Computed values

crystal	space group	system	experiment	method	remark	result
Tl2RuCl2Br4	C2/m, No. 12	-	-	SOGGA	-	magnetic moment per atom 0.2 μ_B/atom
C4H4N6S5	P21/c, No. 14	-	-	r²SCAN+D3(BJ)	-	volume per atom 12 A^3/atom
Sr5Ag	P4/mmm, No. 123	-	-	PET-MAD-S 1.6 (machine-learned potential)	-	lowest zone-center optical phonon frequency (negative if imaginary) 34.24 cm-1
C4Cl4S3	P-1, No. 2	at 3 GPa	-	r²SCAN+D3(BJ)	-	CBM effective mass 1.43 mₑ
ordered Hg0.5Zn0.5Se	Cm, No. 8	Pm order with 50% unlike pairs	-	HSE	-	computed VBM–CBM gap 0.8 eV
BaZrN2	P4/nmm, No. 129	-1.5% uniaxial strain along [001]	-	GGA-PBEsol	-	CBM effective mass 0.25 mₑ
Ti5Mo	P-3m1, No. 164	on the lattice of V5Mo	-	HSE	doubtful: it relaxed to a cell whose proportions differ from the given one's by over 8%	electronic density of states near the Fermi level (within about 0.2 eV) 0.791 states/eV per atom; second-order elastic constant C11 274.2 GPa; second-order elastic constant C12 324.0 GPa; second-order elastic constant C13 188.8 GPa; second-order elastic constant C33 384.1 GPa; second-order elastic constant C44 42.95 GPa
KCdBiBr6	P312, No. 149	-	-	GGA-PBEsol	doubtful: two programs disagree under PBEsol	hole effective mass (harmonic mean over directions) 4.572 mₑ
GeIF3	Cmc21, No. 36	at 3 GPa	-	r²SCAN0	-	computed minimum vertical band gap 5.016 eV
La2BiAs	P4/mmm	at 1.5 GPa	-	HSE	-	computed VBM–CBM gap 0.0 eV
B2Al5P7	R3m, No. 160	-	-	GFN1-xTB (tight binding)	-	volume per atom 19 A^3/atom
NaLiCuF6	P-31c, No. 163	-	-	OFR2	-	spin polarization near EF 95.15 %; highest spin moment of any atom 0.502 μB
Cs2CaSnO4	P2/m	-	-	r²SCAN	-	heat of formation -2.0 eV per atom
NbAlCo	P63/mmc, No. 194	-	-	r²SCAN	-	volume per atom 14 A^3/atom
ordered Cd0.25Zn0.75O	P-4m2, No. 115	-	-	MACE-MPA-0 (machine-learned potential)	-	heat of formation -1.4 eV per atom
ZrWMo2S8	P-6m2	-	-	HSE06+D3(BJ)	-	computed VBM–CBM gap 0.0 eV
Mn4Al	I4/m	-	-	GGA-PBEsol	doubtful	electronic density of states near the Fermi level (within about 0.2 eV) 1.331 states/eV per atom
C4H2N10O7	Pc, No. 7	at 6 GPa	C4H2N10O7 (Pc) at ambient pressure: volume 10.80 Å³/atom (173 K, diffraction)	r²SCAN+D3(BJ)	-	volume per atom 9 A^3/atom
Pt2Cu3	I4/mmm, No. 139	-	-	EAM (force field)	doubtful: it relaxed to a cell whose proportions differ from the given one's by over 8%	bulk modulus 168 GPa
HfTa3Si2C6	P3m1, No. 156	-	-	BLYP	-	electronic density of states near the Fermi level (within about 0.4 eV) 0.262 states/eV per atom
Ba2Pd2TeSeO12	C2, No. 5	-	-	HSE03	-	CBM effective mass 1.57 mₑ
TlRbLa2O4	P-6m2, No. 187	-	-	r²SCAN	without LO-TO splitting	highest Γ-point phonon frequency 435 cm-1
FePdS2	P-6m2, No. 187	-1% uniaxial strain along [0001]	-	r²SCAN	-	electronic density of states near the Fermi level (within about 0.2 eV) 0.532 states/eV per atom; ⟨vF⟩ 3.922 10⁵ m/s; spin polarization near EF 30.30 %; highest spin moment of any atom 2.569 μB
In4SnTe4	Pa-3, No. 205	-	-	HSE	-	computed minimum vertical band gap 1.308 eV; hole effective mass (harmonic mean over directions) 0.271 mₑ